- Hg3Sn3Se4Te2 (C2/m): HSE03 calculated band gap 0.00 eV
- orthorhombic FeSi2, at p = 6 GPa: HSE06 volume 11.7 Å³/atom; vs measured: FeSi2 (Cmce) at ambient pressure: volume = 12.54 Å³/atom (diffraction)
- W2Mo2CrN5 (P3m1), uniaxially strained by +0.75% along [0001]: PET-OMat-S (machine-learned potential) volume 10.0 Å³/atom
- ordered ZnSe0.25S0.25Te0.5 (Aem2): PBEsol volume 24.1 Å³/atom
- Te3MoO12 (Pmmm): r2SCAN crystallographic density Dx 5.235 g/cm^3, average nearest-neighbour interatomic distance 1.879 Å, cell length a 3.762 Å, b 5.319 Å, c-axis lattice parameter 10.63 Å, average distance from the Te site to its 6 nearest neighbors 1.879 Å
- Ti2Ta2W2C3 (C2/m): r2SCAN formation energy from the elements -0.60 eV per atom
- Li9NO3 (Pm-3m): HSE06+BSE median optical transition energy 6.766 eV
- LuIn2 (P6/mmm): r2SCAN+SOC DOS within ~0.4 eV of EF 0.360 states/eV per atom
- Ba5Ga5Si (P-6m2): r2SCAN crystallographic density Dx 5.330 g/cm^3, average nearest-neighbour interatomic distance 3.096 Å, cell length a 5.992 Å, c-axis lattice parameter 10.65 Å, average distance from the Si site to its 5 nearest neighbors 3.461 Å
- Ga6AsSb5 (R3): PBEsol volume 27.5 Å³/atom
- ordered Ti4Si0.5Ge0.5C2S (Imm2), at p = 16 GPa: WC DOS within ~0.4 eV of EF 0.320 states/eV per atom
- C18H10Cl2O2Te2 (P2_1/c): rVV10 B0 15 GPa
- La3Al15Hf5O37 (Cc): PBEsol (remark: doubtful: the cell isn't fully relaxed) electron band mass 1.79 m0
- Ca3Zn2CdS3Se3 (Cm): optB88-vdW calculated lowest direct bandgap 1.576 eV
- Au3In4Sn (P4mm): PET-OMat-S (machine-learned potential) (remark: without LO-TO splitting) maximum zone-center phonon frequency (no LO-TO splitting) 122 cm^-1
- hexagonal MoP, ε_biax = +2% in the (11-20) plane, all other strains zero: MS1 DOS within ~0.2 eV of EF 0.389 states/eV per atom, mean carrier speed at the Fermi energy 6.185 10⁵ m/s, strain energy per atom 19.57 meV/atom, average in-plane normal stress (+ tensile, − compressive) 10.79 GPa